[r²SCAN] NdMg5As4 (space group P-3m1): E_f = -0.93 eV per atom
[r²SCAN] IrSbP (space group Pc): E_f = -0.55 eV per atom
[r²SCAN] lithium strontium vanadate (space group P31c): E_f = -2.89 eV per atom
[r2SCAN+rVV10] TlLuTe2 (space group R-3m): E_f = -1.15 eV per atom
[r²SCAN] LiAuF6 (space group R-3c): E_f = -1.61 eV per atom
[r2SCAN+rVV10] MnNiBi (space group P4/nmm): E_f = -0.04 eV per atom
[GGA-PBE] sodium sulphate (space group Cmcm): E_f = -1.79 eV per atom; vs lab value: formation enthalpy = -330.9 kcal/mol (III, 298 K)
[r²SCAN] tetradymite-type Hf2PTe2: E_f = -1.17 eV per atom
[r2SCAN+D4] vanadium(V) oxyfluoride (space group Imm2): E_f = -2.87 eV per atom
[r²SCAN] Li2CdF4 (space group P21/c): E_f = -2.81 eV per atom
[HSE06+D3] KBiFe2O5 (space group Cmc21): E_f = -1.60 eV per atom
[r²SCAN] LaGdSb (space group I4/mmm): E_f = -1.08 eV per atom
[r²SCAN] PaAuSi (space group P-6m2): E_f = -0.54 eV per atom
[GGA-PBE] Eu2MgZn (space group Fm-3m): E_f = -0.18 eV per atom
[r²SCAN] Tl3TaS4 (space group I-43m): E_f = -0.82 eV per atom
[r²SCAN] Tl3SiTe3 (space group R-3): E_f = -0.31 eV per atom
[r²SCAN] MgZnTi2O6 (space group R-3): E_f = -2.95 eV per atom
[r²SCAN] Ba2CeTaO6 (space group Fm-3m): E_f = -3.37 eV per atom
[GGA-PBE] V5B4S4 (space group Pm): E_f = -0.80 eV per atom
[r2SCAN+U] potassium ferrite (space group I-4): E_f = -1.66 eV per atom; vs lab value: KFeO2 (Pbca): formation enthalpy = -691 kJ/mol (298 K, thermochemical tables)
[r²SCAN] Rh3Pd3Sn2Ge (space group P-62m): E_f = -0.43 eV per atom
[GGA-PBE] sodium chloride (space group P42/mnm): E_f = -1.78 eV per atom; vs lab value: NaCl (rock salt (B1), Fm-3m): formation enthalpy = -410.9 kJ/mol (298 K)
[r²SCAN] KMgMnSb2 (space group I-4m2): E_f = -0.48 eV per atom
[r²SCAN] Cs4Al6O11 (space group C2/m): E_f = -2.75 eV per atom
[GGA-PBE] La2WO6 (space group C2/c): E_f = -2.96 eV per atom; vs lab value: La2WO6 (phase not stated): formation enthalpy = -2807 kJ/mol
[r2SCAN+U] AgMoF8 (space group P63): E_f = -2.10 eV per atom
[GGA-PBE] cesium tetrafluoroaluminate (space group I41/amd): E_f = -3.31 eV per atom
[r²SCAN] sodium pyrosilicate (space group P-1): E_f = -2.38 eV per atom; vs lab value: Na6Si2O7 (phase not stated): formation enthalpy = -3583 kJ/mol (298 K)
[r²SCAN] Pd6As2Se11 (space group P1): E_f = -0.29 eV per atom
[GGA-PBE] Na8Pd9Pb3 (space group R-3m): E_f = -0.15 eV per atom
[GGA-PBE] Eu5Au11In4 (space group I4): E_f = -0.63 eV per atom
[r²SCAN] La2TeI2 (space group R-3m): E_f = -1.75 eV per atom